LDA predicts that Ni2Au2W (No. 12) has a near-Fermi-level density of states (DOS, window half-width ≈ 0.2 eV) of 0.425 states/eV per atom.

HSE06 predicts that NiPb2F6 (No. 164) has an atomic volume of 13.4 Å^3/atom.

BEEF-vdW gives IrFeCaGe2 (No. 119) an enthalpy of formation of -0.43 eV/atom.

HSE06+D3(BJ) gives ordered WS1.5Se0.5 (No. 156) a theoretical electronic band gap of 1.36 eV.

B3LYP gives cesium lead triiodide (CsPbI3) (No. 63) (+1.6% biaxial strain in the (001) plane) a theoretical E_g (direct) of 3.510 eV and a median energy of optical transitions of 5.940 eV.

MACE-MPA-0 (machine-learned potential) gives K2NiF4-type Ca2SiO4 (I4/mmm) a polycrystalline shear modulus in the Voigt-Reuss-Hill approximation of 107.2 GPa, a Hill Young's modulus E_H of 262.1 GPa, a C11 of 268.5 GPa, a C12 of 82.31 GPa, a C13 of 108.0 GPa and a C33 of 286.1 GPa. When Ca2SiO4 (phase not stated) is measured, the Young's modulus is 140 GPa.

PBEsol predicts that Co3RhSc4 (No. 123) has a crystallographic density D_x of 6.380 g cm⁻³, an average nearest-neighbour interatomic distance of 2.679 Å, an a-axis length of 3.108 Å, a c-axis lattice parameter of 12.38 Å and a ⟨d⟩ from the Rh site to its 8 NNs of 2.732 Å.

PBEsol predicts that Ir3Sc4 (No. 166) (-0.5% uniaxial strain along [11-20]) has an atomic volume of 18.1 Å^3/atom.

PBEsol predicts that ordered AuI2Br0.5Cl0.5 (No. 6) (remark: doubtful) has a conduction-band effective mass of 1.65 m0.

SevenNet-l3i5 (machine-learned potential) gives SnIn2SrO6 (No. 148) an atomic volume of 16.2 Å^3/atom.

HSE06 predicts that double perovskite RuLa2LiO6 (+2% uniaxial strain along [100]) has a total magnetic moment per atom of 0.30 Bohr magnetons per atom.

HSE06 gives Ba5Bi2OS (P4/mmm) an enthalpy of formation of -1.70 eV/atom.

r2SCAN predicts that lutetium niobate (LuNbO4) (No. 88) (on the lattice of LuBiO4) (remark: doubtful) has an orientationally averaged effective hole mass (harmonic average) of 2.314 m0.

r2SCAN predicts that Ta3TiB4 (No. 25) has a near-Fermi-level density of states (DOS, window half-width ≈ 0.2 eV) of 0.234 states/eV per atom.

r2SCAN predicts that ordered TlGaS1.5Te0.5 (No. 6) has an atomic volume of 25.9 Å^3/atom.

B3LYP predicts that Ca2GeS4 (No. 11) (on the lattice of Sr2GeS4) has a theoretical E_g (direct) of 3.627 eV.

r2SCAN gives Pb4CaSe5 (No. 87) a conduction-band effective mass of 0.24 m0.

rVV10 predicts that Ga7AlS8 (P3m1) has an atomic volume of 22.4 Å^3/atom.

SG4 predicts that CuInTlCl2Br2 (No. 63) has a theoretical electronic band gap of 0.00 eV.

HISS predicts that GaFeInF6 (No. 5) (spins up-down-up-down) has a total magnetic moment per atom of 0.00 Bohr magnetons per atom.

MACE-MPA-0 (machine-learned potential) gives AuAg2RbS2 (No. 15) an enthalpy of formation of -0.46 eV/atom.

HSE06 gives Al7NiRh2Pt4 (No. 12) a theoretical electronic band gap of 0.00 eV.

r2SCAN+SOC gives RuVHf2 (No. 123) (on the lattice of Hf2TaRu) a near-Fermi-level density of states (DOS, window half-width ≈ 0.2 eV) of 1.189 states/eV per atom.

MACE-MPA-0 (machine-learned potential) predicts that Pu2O2Te (No. 164) has a polycrystalline shear modulus in the Voigt-Reuss-Hill approximation of 44.01 GPa, a Hill Young's modulus E_H of 113.7 GPa, a C11 of 139.2 GPa, a C12 of 68.99 GPa, a C13 of 61.89 GPa and a C33 of 152.0 GPa.

PET-MAD-S 1.6+D3(BJ) (machine-learned potential) gives GaZnF5 (No. 71) (-1.5% uniaxial strain along [100]) an atomic volume of 12.2 Å^3/atom.

HSE06 gives Zn2SnSeS2 (No. 12) (on the lattice of SnNi2SeS2) a near-Fermi-level density of states (DOS, window half-width ≈ 0.4 eV) of 0.078 states/eV per atom.

PBEsol gives FeCo2Si (No. 123) a total magnetic moment per atom of 1.03 Bohr magnetons per atom. In experiments on FeCo2Si (full Heusler L21, Fm-3m), the saturation moment per atom is 1.488 μB.

rSCAN predicts that AlGaBP3 (No. 44) (on the lattice of InAlBP3) has an orientationally averaged effective hole mass (harmonic average) of 0.274 m0.

SCAN0 gives AsSe (P21/c) a theoretical E_g (direct) of 2.947 eV.

LDA predicts that Ir6Ru2Cr (No. 12) (+1.6% biaxial strain in the (001) plane, other dimensions held) has a theoretical electronic band gap of 0.00 eV.

PBEsol gives MgBaSbH (No. 129) a K_0 of 35 GPa.

GLLB-SC gives C8H18N2O4 (No. 12) (at 4 GPa) (remark: doubtful) a conduction-band effective mass of 2.16 m0.